DFT results

MoCrP2 (space group P63/mmc, no. 194) was studied in r2SCAN, where its volume equals 14.3 Å³/atom.
Ce2OBr (space group I-4m2, no. 119) was studied in r²SCAN+rVV10, where its volume equals 24.4 Å³/atom.
LiAg3Sn2Te4 (space group P4mm, no. 99) was studied in HSEsol, where its volume equals 25.4 Å³/atom.
Within r²SCAN+U, Li2MnCrO4 (space group C2/c, no. 15) is found to have a volume of 8.9 Å³/atom.
NiAl2 (space group Fm-3m, no. 225) was studied in r2SCAN, where its volume equals 14.9 Å³/atom.
CsNbBr3 (space group P-6m2, no. 187) was studied in r²SCAN+rVV10, where its volume equals 31.3 Å³/atom.
Within r2SCAN, LiScPtZn (space group F-43m, no. 216) is found to have a volume of 15.7 Å³/atom.
Within r2SCAN, Zr5Ta3N4 (space group P4/mmm, no. 123) is found to have a volume of 14.8 Å³/atom.
LuBiO (space group P4/nmm, no. 129) was studied in HSE06, where its volume equals 21.9 Å³/atom.
Within r2SCAN, KNi(SeH)Se (space group P21/m) is found to have a volume of 23.2 Å³/atom.
Within r²SCANh, BaAlSiH (space group P3m1, no. 156) is found to have a volume of 21.1 Å³/atom.
Within r2SCAN, CoAl2 (space group I4/mmm, no. 139) is found to have a volume of 12.8 Å³/atom.
KLi2AlF6 (space group P312, no. 149) was studied in r2SCAN, where its volume equals 13.0 Å³/atom.
Within r²SCAN+U, 2H-copper(I) ferrite (space group P63/mmc, no. 194) is found to have a volume of 11.4 Å³/atom. When CuFeO2 (P63/mmc) is measured, the volume is 11.42 Å³/atom (diffraction).
NaMn3B2O9 (space group C2/m, no. 12) was studied in r2SCAN, where its volume equals 9.8 Å³/atom.
Within PBE, TiMo4B15 (space group P-6m2, no. 187) is found to have a volume of 8.5 Å³/atom.
Within r2SCAN, NiAl2GeO6 (space group R3, no. 146) is found to have a volume of 9.0 Å³/atom.
Within r2SCAN, Ba2NdBiO6 (space group P21/c, no. 14) is found to have a volume of 16.7 Å³/atom.
La3NiSi3 (space group Imm2) was studied in r2SCAN, where its volume equals 23.5 Å³/atom.
bismuth trioxide (space group Pmn21, no. 31) was studied in r²SCAN+rVV10, where its volume equals 17.0 Å³/atom. In experiments on Bi2O3 (P-421c), the volume is 16.91 Å³/atom (diffraction).
Within PBEsol, copper(I) perrhenate (space group I-4, no. 82) is found to have a volume of 25.4 Å³/atom.
Within PBE, GdAl2Ge2 (space group P-3m1, no. 164) is found to have a volume of 21.4 Å³/atom.
Within PBE, Li3Al2 (space group R-3m, no. 166) is found to have a volume of 16.1 Å³/atom.
Within r²SCAN+rVV10, Zn(OH)2·H2O (space group P21) is found to have a volume of 7.3 Å³/atom.
Within r²SCANh, SbB2O4F (space group P1, no. 1) is found to have a volume of 9.9 Å³/atom.
Within r²SCAN+U, CoMnIn2O6 (space group P21/c, no. 14) is found to have a volume of 10.6 Å³/atom.
Within PBEsol, anti-CdCl2-type cesium monoxide is found to have a volume of 33.8 Å³/atom. Measurements on Cs2O (R-3m) find a volume of 33.10 Å³/atom (diffraction).
hexagonal barium zirconium selenide was studied in r²SCAN+D3, where its volume equals 28.3 Å³/atom.
Li5Fe2Si2O9 (space group C2/m, no. 12) was studied in r²SCAN+U, where its volume equals 7.9 Å³/atom.
Within r²SCAN+U, Li13Cr5O18 (space group C2/c) is found to have a volume of 8.2 Å³/atom.
Within r2SCAN, Sr2AsF (space group P4/nmm, no. 129) is found to have a volume of 24.9 Å³/atom.
Within r²SCANh, KAs2Te (space group P21/m) is found to have a volume of 32.8 Å³/atom.